{"formula": "Li4BeN2", "sg": "R-3m, no. 166", "case": "compare: mixture", "xc": "BEEF-vdW against the same mixture", "reaction energy for formation from competing phases with the BEEF-vdW functional [meV per atom]": -15}
{"formula": "Cs2CdMnF6", "sg": "Fm-3m, no. 225", "xc": "r2SCAN meta-GGA", "density [g/cc]": 5.35, "energy relative to competing phases [meV per atom]": -3, "cohesive energy (E_coh) [eV atom⁻¹]": 3.95}
{"formula": "Ta9Ni2Os2C7", "sg": "I4/mmm, no. 139", "case": "species: O2", "xc": "r2SCAN meta-GGA", "negative of the reaction energy for O2 uptake [eV per molecule]": 7.84, "gravimetric O2 uptake in the first step [%]": 2.4}
{"formula": "Ca6Pt3Ge", "sg": "P63mc", "xc": "DFT (PBE)", "formation energy from the elements [eV atom⁻¹]": -0.72}
{"formula": "SrCaSb", "sg": "I4/mmm, no. 139", "case": "no spin", "xc": "r2SCAN meta-GGA", "G-modulus [GPa]": 27, "elastic modulus [GPa]": 65}
{"formula": "Li2TeO3", "sg": "P-1, no. 2", "xc": "r2SCAN meta-GGA", "density [g/cc]": 3.78, "energy relative to competing phases [meV per atom]": -41, "cohesive energy (E_coh) [eV atom⁻¹]": 4.10}
{"formula": "GdBiTe", "sg": "P4/nmm, no. 129", "xc": "r2SCAN meta-GGA", "G-modulus [GPa]": 34, "elastic modulus [GPa]": 87}
{"formula": "NbFeB", "sg": "P-62m, no. 189", "xc": "r2SCAN meta-GGA", "maximum local magnetic moment [Bohr magnetons]": 1.82, "volume magnetization μ0M [T]": 0.13, "magnitude of the spin polarisation P at the Fermi energy [%]": 28, "ferromagnetic stabilization energy relative to the lowest competing magnetic order [meV per magnetic atom]": -128.1}
{"formula": "NbRh2Zn", "sg": "Fm-3m, no. 225", "xc": "r2SCAN meta-GGA", "mean atomic volume [Å^3/atom]": 14.6}
{"formula": "FeCo2", "sg": "P6/mmm", "xc": "a learned potential, on a structure that the potential relaxed and DFT didn't", "volume of the MLFF-optimized structure without DFT optimization [Å^3/atom]": 11.30, "formation energy from a machine-learning potential on its own relaxed structure without DFT relaxation [eV atom⁻¹]": 0.091, "ΔE_MLIP vs. competing phases (MLIP-relaxed, not DFT-relaxed) [meV per atom]": 164}
{"formula": "LiLu2NbO6", "sg": "R3, no. 146", "xc": "HSE06 hybrid DFT", "formation energy from the elements [eV atom⁻¹]": -3.14}
{"formula": "AcCl2F", "sg": "P2_1/m, no. 11", "xc": "optB86b-vdW", "mean atomic volume [Å^3/atom]": 24.2}
{"formula": "Ag3MnO4", "sg": "P-43n", "xc": "DFT (PBE)", "maximum local magnetic moment [Bohr magnetons]": 1.28, "volume magnetization μ0M [T]": 0.00, "ferromagnetic stabilization energy relative to the lowest competing magnetic order [meV per magnetic atom]": -30}
{"formula": "Ti2Rh6H", "sg": "Fm-3m, no. 225", "xc": "r2SCAN meta-GGA", "formation energy from the elements [eV atom⁻¹]": -0.62}
{"formula": "Ag5Fe3Al2S10", "sg": "C222, no. 21", "xc": "r2SCAN meta-GGA", "density [g/cc]": 4.27, "energy relative to competing phases [meV per atom]": 18, "cohesive energy (E_coh) [eV atom⁻¹]": 3.87}
{"formula": "PbB4O7", "sg": "Pmn2_1, no. 31", "experimental value": "volume = 8.58 Å³/atom (293 K, diffraction)", "xc": "HSE06 hybrid DFT", "mean atomic volume [Å^3/atom]": 8.6}
{"formula": "La2MgTiO6", "sg": "P21/c", "xc": "r2SCANh", "formation energy from the elements [eV atom⁻¹]": -3.60}
{"formula": "RbNaAu2O4", "sg": "Cmmm, no. 65", "xc": "r2SCAN+rVV10", "G-modulus [GPa]": 24, "elastic modulus [GPa]": 60}
{"formula": "FeSbO4", "sg": "P2/c, no. 13", "xc": "r2SCAN meta-GGA", "calculated bandgap [eV]": 1.96}
{"formula": "Ba2CaAl3Ge3", "sg": "P6_3/mmc, no. 194", "xc": "r2SCAN meta-GGA", "formation energy from the elements [eV atom⁻¹]": -0.55}
{"formula": "HoRuB2", "sg": "Pnma, no. 62", "xc": "DFT (PBE)", "G-modulus [GPa]": 111.4, "elastic modulus [GPa]": 279}
{"formula": "LiMnGaF7", "sg": "Cc, no. 9", "xc": "r2SCAN+U", "mean atomic volume [Å^3/atom]": 10.9}
{"formula": "CaSm4Ni2B6", "sg": "R-3m", "case": "compare: mixture", "xc": "RPBE", "remark": "4f levels left out", "RPBE band gap [eV]": 0.00}
{"formula": "LaTeF", "sg": "Pnma", "xc": "r2SCAN meta-GGA", "calculated bandgap [eV]": 2.07}